Computed values

compound	symmetry	case	measured	functional	remark	result
Al4CuRh	I422	-2% uniaxial strain along [110]	-	DFT-PBE	-	density of states within about 0.2 eV of the Fermi level 0.395 states/eV per atom; energy relative to the unstrained cell 2.413 meV/atom; uniaxial stress, positive in tension -2.616 GPa
cubic perovskite KNiF3	Pm-3m	+1.5% biaxial strain in the (001) plane, other dimensions held	-	DFT (r2SCAN)	not the ground state	net magnetic moment 0.40 μB per atom
BiLi3	P63/mmc	+2.4% uniaxial strain along [11-20], other dimensions held	-	DFT-PBEsol	without LO-TO splitting	highest zone-center phonon frequency 404 cm⁻¹
GaIn3Te4	I422	+3% biaxial strain in the (001) plane	-	DFT-PBEsol	-	computed smallest direct gap 0.187 eV
CaMgMn2Bi4	Pmm2	at 4 GPa	-	DFT-PBEsol	-	lattice constant a 4.368 Å; lattice constant b 4.375 Å; lattice constant c 9.625 Å; density 9.120 g/cm³; mean distance to the nearest neighbour 2.921 Å; shortest distance from Mg to its first shell of neighbours 3.060 Å
O4WZn	P2/c	-	-	DFT (r2SCAN)	-	computed band gap 3.16 eV
AlAsInP	P3m1	-	-	DFT-PBE	-	lattice constant a 4.106 Å; lattice constant c 6.800 Å; density 4.142 g/cm³; mean distance to the nearest neighbour 2.499 Å
rock-salt BaSe	Fm-3m	at 1 GPa	BaSe (Fm-3m) at ambient pressure: volume = 35.94 Å³/atom (diffraction)	LAK	-	volume 37.3 Å³ per atom
RbKCl2	P4/mmm	+1.5% uniaxial strain along [100], other dimensions held	-	DFT-PBE	-	computed smallest direct gap 4.830 eV
PtZnZr4	C2/m	-	-	PET-OMat-S (machine-learned potential)	-	volume 20.3 Å³ per atom
HfN4Nb3	R-3m	-	-	DFT-PBEsol	-	volume 10.7 Å³ per atom
CSiTi2	Pmmn	-	-	MACE-MPA-0 (machine-learned potential)	-	formation energy -0.59 eV per atom
GeO4Si	C2	+0.75% biaxial strain in the (001) plane	-	HSE06@PBE	-	computed smallest direct gap 6.096 eV
BiSb5Te6	P3m1	+2.4% biaxial strain in the (0001) plane	-	PET-OMAD-S+D3(BJ) (machine-learned potential)	-	energy relative to the unstrained cell 3.974 meV/atom; mean in-plane stress, positive in tension 0.860 GPa
CoMnO5Sr2	P4/mmm	-	-	revPBE	-	volume 13.0 Å³ per atom
CdF2	-	sheet	-	DFT-PBE	-	mean in-plane Young's modulus of the sheet 37.39 N/m
Li6ZnO4	P42/nmc	+1.5% biaxial strain in the (001) plane	-	RPBE	-	computed smallest direct gap 3.316 eV
La2ScAlO6	I4/m	on the lattice of Lu2ScAlO6	-	DFT-PBEsol	-	computed smallest direct gap 3.513 eV
AlGaP2	P3m1	P3m1 order with 12% unlike pairs	-	PET-OMat-S (machine-learned potential)	-	energy relative to the P3m1 order with 38% unlike pairs -0.492 meV/atom
HfP2Sr	R-3m	at 2 GPa	-	DFT-PBEsol	-	density of states within about 0.2 eV of the Fermi level 0.157 states/eV per atom; mean Fermi velocity 6.144 10⁵ m/s
Li4O6ReV	C2/c	-	-	PBE+U	-	largest spin moment on one atom 1.900 μB
tetragonal BaO2	I4/mmm	+1% uniaxial strain along [100]	unstrained BaO2 (I4/mmm): volume = 16.52 Å³/atom (diffraction)	optB88-vdW	-	volume 17.0 Å³ per atom
AlGaIn2S6	P-6m2	-	-	HSE06@PBE	-	computed band gap 1.30 eV
O4TiZr	P-4m2	at 8 GPa	-	DFT-PBE	-	volume 10.4 Å³ per atom
HfO8Zr3	P-42m	-	-	DFT-PBEsol	-	lattice constant a 5.061 Å; lattice constant c 5.164 Å; density 7.284 g/cm³; mean distance to the nearest neighbour 2.066 Å
Cu5Mn	P2/m	+2.25% uniaxial strain along [001]	-	DFT-PBE	-	longest distance from Cu to its first shell of neighbours 2.649 Å; mean transverse strain -0.536 %
BaSe3	P-421m	+2.25% biaxial strain in the (001) plane, other dimensions held	unstrained BaSe3 (P-421m): smallest direct gap = 1.7 eV (powder, optical absorption edge)	mBJ	-	computed smallest direct gap 1.659 eV
Al3B3N5Sb	Amm2	-	-	PET-OMAD-S (machine-learned potential)	-	lowest optical phonon at the zone centre (negative if imaginary) -221.3 cm⁻¹
CN2Nb6	P-31c	-	-	MACE-MPA-0 (machine-learned potential)	-	formation energy -0.74 eV per atom
Ta2TiW3	P2/m	+2.4% biaxial strain in the (100) plane	-	optB88-vdW	-	density of states within about 0.2 eV of the Fermi level 1.062 states/eV per atom; energy relative to the unstrained cell 19.68 meV/atom; mean in-plane stress, positive in tension 7.565 GPa
B2GeO6Pb	R-3	-	-	DFT-PBEsol	-	formation energy -2.02 eV per atom
Fe4LaSc	F-43m	-	-	SevenNet-0 (machine-learned potential)	-	formation energy -0.09 eV per atom